Compound  Space group  Case  lab value  Functional  Result
Ba3Ti2SnO9  Cmmm  -0.75% biaxial strain in the (010) plane  -  PBEsol  lattice parameter a 5.650 Å; lattice parameter b 17.16 Å; unit cell dimension c 4.008 Å; calculated density 6.587 g/cm3; mean nearest-neighbour distance 2.143 Å; d_min(Ba–first shell) 2.775 Å
mercury chromium sulfide (HgCr₂S₄)  #227  -  a = 10.237 Å (spinel), density = 5.32 g/cm³ (spinel)  PBEsol  lattice parameter a 10.17 Å; calculated density 5.469 g/cm3; mean nearest-neighbour distance 2.400 Å
W₂ReO₉  #164  -2% uniaxial strain along [11-20]  -  LDA  lattice parameter a 5.335 Å; unit cell dimension c 6.601 Å; calculated density 7.213 g/cm3; mean nearest-neighbour distance 1.874 Å; d_min(Re–first shell) 1.866 Å; longest Re–neighbour distance in the first coordination sphere 1.872 Å
TeSe₅  #5  at 1.5 GPa  -  PBE  lattice parameter a 7.289 Å; lattice parameter b 4.161 Å; unit cell dimension c 10.53 Å; calculated density 5.436 g/cm3; mean nearest-neighbour distance 2.476 Å; d_min(Se–first shell) 2.424 Å
Mo₃WS₂Te₆  #44  -2.25% uniaxial strain along [100]  -  rev-vdW-DF2  lattice parameter a 3.358 Å; lattice parameter b 27.82 Å; unit cell dimension c 5.981 Å; calculated density 7.735 g/cm3; mean nearest-neighbour distance 2.617 Å; d_min(S–first shell) 2.432 Å
NaCl-type silver iodide  -  -  AgI (α, hexagonal, P63mc): density = 5.683 g/cm³ (293 K)  PBEsol  lattice parameter a 5.985 Å; calculated density 7.275 g/cm3; mean nearest-neighbour distance 2.992 Å; d_min(I–first shell) 2.992 Å; longest I–neighbour distance in the first coordination sphere 2.992 Å
NiCoPd₂O₄  #10  -  -  PBEsol  lattice parameter a 4.910 Å; lattice parameter b 2.833 Å; unit cell dimension c 6.124 Å; calculated density 7.980 g/cm3; mean nearest-neighbour distance 1.913 Å; conventional unit-cell parameter β 105.5 °
VTi₃Si₄  #47  +3% biaxial strain in the (010) plane  -  PBE  lattice parameter a 3.640 Å; lattice parameter b 4.067 Å; unit cell dimension c 7.786 Å; calculated density 4.422 g/cm3; mean nearest-neighbour distance 2.653 Å; d_min(V–first shell) 2.639 Å
Ni₂Fe₃  #123  -  -  PBE  lattice parameter a 2.496 Å; unit cell dimension c 18.29 Å; calculated density 8.305 g/cm3; mean nearest-neighbour distance 2.496 Å; d_min(Ni–first shell) 2.496 Å; longest Ni–neighbour distance in the first coordination sphere 2.523 Å
NiAs-type aluminum phosphide  -  +1% biaxial strain in the (0001) plane  unstrained AlP (cubic, F-43m): density = 2.4 g/cm³ (300 K)  PBEsol  lattice parameter a 3.606 Å; unit cell dimension c 5.721 Å; calculated density 2.988 g/cm3; mean nearest-neighbour distance 2.526 Å; d_min(P–first shell) 2.526 Å; longest P–neighbour distance in the first coordination sphere 2.526 Å
Sn4Si4C5Ge3  P3m1  at 3 GPa  -  rev-vdW-DF2  lattice parameter a 3.410 Å; unit cell dimension c 26.56 Å; calculated density 5.372 g/cm3; mean nearest-neighbour distance 2.088 Å; d_min(C–first shell) 1.831 Å; longest C–neighbour distance in the first coordination sphere 2.156 Å
YAlO₃  #156  +1% biaxial strain in the (0001) plane  YAlO3 (orthorhombic, Pnma): density = 5.35 g/cm³ (single crystal, undoped)  PBEsol  lattice parameter a 3.349 Å; unit cell dimension c 6.101 Å; calculated density 4.592 g/cm3; mean nearest-neighbour distance 1.972 Å; d_min(Al–first shell) 1.779 Å; longest Al–neighbour distance in the first coordination sphere 1.942 Å
Al₄Sr  #139  +3% uniaxial strain along [001]  unstrained Al4Sr (I4/mmm): a = 4.459 Å, density = 2.948 g/cm³ (X-ray density)  PBE  lattice parameter a 4.421 Å; unit cell dimension c 11.60 Å; calculated density 2.865 g/cm3; mean nearest-neighbour distance 2.835 Å; d_min(Al–first shell) 2.683 Å; longest Al–neighbour distance in the first coordination sphere 2.704 Å
Mn₃GeC  #221  -  -  PBE  lattice parameter a 3.790 Å; calculated density 7.611 g/cm3; mean nearest-neighbour distance 2.052 Å
ZnS  P63mc  -  a = 3.82, c = 50.08 Å (16-layer polytype, diffraction); ZnS (wurtzite, P63mc): density = 4.1 g/cm³ (300 K)  r2SCAN  lattice parameter a 3.810 Å; unit cell dimension c 49.77 Å; calculated density 4.138 g/cm3; mean nearest-neighbour distance 2.333 Å; d_min(Zn–first shell) 2.332 Å; longest Zn–neighbour distance in the first coordination sphere 2.338 Å
W7Mo  C2/m  -1.6% uniaxial strain along [010]  -  PBE  lattice parameter a 5.535 Å; lattice parameter b 8.846 Å; unit cell dimension c 5.538 Å; calculated density 17.98 g/cm3; mean nearest-neighbour distance 2.727 Å; d_min(W–first shell) 2.726 Å